With HSE, we obtain for a free-standing 2D crystal of SnInSbTe₄ a calculated minimum direct band gap of 1.020 eV. With HSE, we obtain for the strontium lanthanum indium oxide SrLaInO₄ (space group I4mm) (remark: doubtful: it includes the strain energy of another functional's geometry) a formation energy of -2.61 eV atom⁻¹. Calculations on Ir2Rh3Ag (space group P3m1) with GGA-PBEsol yield a density of 15.59 g/cc, a mean distance to the closest neighbouring atom of 2.661 Å, a length of lattice vector a of 2.715 Å, a c of 13.37 Å and an average distance from the Rh site to its 12 nearest neighbors of 2.703 Å. Calculations on Rh₇Ag intermetallic (space group Fm-3m) with GGA-PBEsol yield a cell volume per atom of 13.9 Å³ per atom. Calculations on V₅Ta intermetallic (space group P-62m) with HSE (remark: doubtful: it includes the strain energy of another functional's geometry) yield a formation energy of 0.31 eV atom⁻¹. With r²SCAN+D3(BJ), we obtain for tetraphosphorus nonasulfide (space group P2₁/c) a length of lattice vector a of 8.524 Å, a unit cell dimension b of 12.66 Å, a c of 13.10 Å, a density of 2.115 g/cc, a mean distance to the closest neighbouring atom of 2.015 Å and a β angle of the conventional unit cell of 113.6 degrees. As measured, it has b = 12.637, c = 13.166 Å (X-ray diffraction, on the paper's own axes). As measured, P4S9 (phase not stated) has a density of 2.08 g/cm³. With GGA-PBEsol, we obtain for Hf2ZrVO8 (space group P-42m) a formation energy of -3.20 eV atom⁻¹. Calculations on PbSbSe₂I (space group C2/m) (3 GPa) with GGA-PBEsol yield a hole effective mass (harmonic mean over directions) of 0.429 m_e. Calculations on H4PbNCl3 (space group R3) with GGA-PBEsol yield a bulk modulus B_0 of 29 GPa. With PBEsol+SOC, we obtain for ScZr₂Au₃Al₃ intermetallic (space group Amm2) (in the unit cell of ScZr₂Cu₃Al₃) a density of states within about 0.2 eV of the Fermi energy of 0.388 states/eV per atom. Calculations on antimony sulfide (space group P2₁/m) with r²SCAN yield a cell volume per atom of 28.5 Å³ per atom. Experiment gives Sb2S3 (Pnma) a volume of 24.33 Å³/atom (225 K, diffraction). With WC, we obtain for Sn₃CuAg₂ intermetallic (space group R-3c) a cell volume per atom of 21.4 Å³ per atom. Calculations on LuTi₂Ir₂ intermetallic (space group I4/mmm) with PET-OMat-S (machine-learned potential) yield a formation energy of -0.82 eV atom⁻¹. Calculations on In₅GaSb₃As₃ (space group Cm) with r²SCAN yield a cell volume per atom of 30.7 Å³ per atom. Calculations on Zr2TiTaS8 (space group P-3m1) with r²SCAN+D3(BJ) yield a formation energy of -1.60 eV atom⁻¹. With DFT-LDA, we obtain for MgCdS2 (space group P4/mmm) (on the lattice of MgCdSe2) a calculated band-gap energy of 0.00 eV.